Computed values

orthorhombic GeKNO (Pca2$_1$) by GAM => theoretical minimum vertical band gap 3.028 eV
rhombohedral Mg$_2$STe (R3m), (11$\bar{2}$0) facet, 6.4 Å film by r2SCAN => theoretical minimum vertical band gap 2.993 eV
tetragonal Cs$_3$FH$_2$ (I4/mmm), (100) facet, 4.3 Å film by LDA (remark: doubtful: the pseudopotential, basis or grid may have caused an error) => theoretical minimum vertical band gap 3.092 eV
tetragonal H$_4$K$_2$Mg (I4/mmm) by HSE12s => theoretical minimum vertical band gap 4.926 eV
monoclinic AgBi$_2$FS$_3$ (P2$_1$/m), (010) facet, 7.9 Å film by HSE06 => theoretical minimum vertical band gap 2.261 eV
orthorhombic AsFrLi$_2$ (Pmmn), (010) facet, 14.1 Å film by HSE06 => theoretical minimum vertical band gap 1.096 eV
AuBa$_2$P, (110)-cut slab, about 8 Å thick (on the ordered crystal's own axes) by HISS => theoretical minimum vertical band gap 0.796 eV
Ga2Ge2O7 (P21/c) by HSE06 => theoretical minimum vertical band gap 4.556 eV
In2GaPSb2 (I-4m2), (100) surface, 8.7 Å film by PBEsol => theoretical minimum vertical band gap 0.537 eV
Sn3O4 (Pbam), (100) surface, 10.9 Å film by HSE06 => theoretical minimum vertical band gap 1.632 eV
tetragonal BrCl$_3$Cs$_2$Sn (I4mm), (100) facet, 13.7 Å film by PBEsol+D3 => theoretical minimum vertical band gap 1.889 eV
Sb4Se3Te3 (Cm), sheet, 1 layer by rev-vdW-DF2 => theoretical minimum vertical band gap 0.909 eV
monoclinic AlNaSe$_2$ (C2/c), (010) facet, 13.2 Å film by HSEsol => theoretical minimum vertical band gap 3.659 eV
α-tellurium dioxide by LDA => theoretical minimum vertical band gap 3.006 eV [measured: smallest direct gap 3.79 eV (alpha-TeO2 (paratellurite), powder, diffuse reflectance spectroscopy)]
KVSe2 (P63/mmc), (11-20) surface, 5.2 Å film by HSE06 (remark: doubtful: the cells may differ in a second way, such as a distortion that only some of them made, so their differences needn't come from the stated change) => theoretical minimum vertical band gap 1.306 eV
Cd$_3$S$_5$Zn$_2$, (100)-cut slab, about 8 Å thick ({110} on the underlying cubic axes) by sX-LDA => theoretical minimum vertical band gap 2.679 eV
ordered LiBr₀.₅I₀.₅(010) surface (No. 8), film 8.6 angstroms in thickness by HISS => theoretical minimum vertical band gap 5.929 eV
rhombohedral AuClCsRb (R3m), (11$\bar{2}$0) facet, 14.4 Å film by vdW-DF-cx => theoretical minimum vertical band gap 2.680 eV
orthorhombic Ag$_2$SnTe$_3$ (Fdd2), (010) facet, 20.3 Å film by HSE06 => theoretical minimum vertical band gap 0.732 eV
trigonal B$_2$GaP$_2$Sb (P3m1), (11$\bar{2}$0) facet, 3.6 Å film by HSE06 => theoretical minimum vertical band gap 2.071 eV
monoclinic Al$_2$Cs$_2$P$_2$S (C2/m), (010) facet, 7.9 Å film by HSE06 => theoretical minimum vertical band gap 2.396 eV
orthorhombic Br$_2$Li$_5$N (Immm), (010) facet, 12.0 Å film by HISS => theoretical minimum vertical band gap 2.615 eV
Al2Se3 (Imm2), (110) surface, 7.3 Å film by GW (G0W0 from r2SCAN) => theoretical minimum vertical band gap 4.524 eV [measured: bulk Al2Se3 (wurtzite, P63mc): band gap 3.1 eV (298 K)]
GaAlBi2 (R3m), (11-20) surface, 9.0 Å film by PBEsol => theoretical minimum vertical band gap 0.423 eV
orthorhombic AgRb$_2$Se$_4$V (Fddd) by HISS => theoretical minimum vertical band gap 2.437 eV
trigonal Br$_6$CdInTl (P312) by r2SCAN => theoretical minimum vertical band gap 2.782 eV
monoclinic MoS$_6$WZr (Cm), free-standing 2D crystal, 2 layers by LDA => theoretical minimum vertical band gap 0.472 eV
Cl$_3$Li$_2$Tl, (010)-cut slab, about 8 Å thick (on the ordered crystal's own axes) by HSE06 => theoretical minimum vertical band gap 4.378 eV
Zr2N2S (P-3m1), (11-20) surface, 3.6 Å film by HSE06 => theoretical minimum vertical band gap 1.893 eV
tetragonal BeGeN$_2$ (I$\bar{4}$2d), (110) facet, 5.9 Å film by r2SCAN => theoretical minimum vertical band gap 2.467 eV [measured: bulk BeGeN2 (Pmc21): band gap 4.9 eV (powder, diffuse reflectance)]
Rb2PdH4 (P42/mnm), (100) surface, 5.8 Å film by HSE06 => theoretical minimum vertical band gap 4.100 eV
InGaS2 (Cm), sheet, 1 layer by HSE03 => theoretical minimum vertical band gap 3.149 eV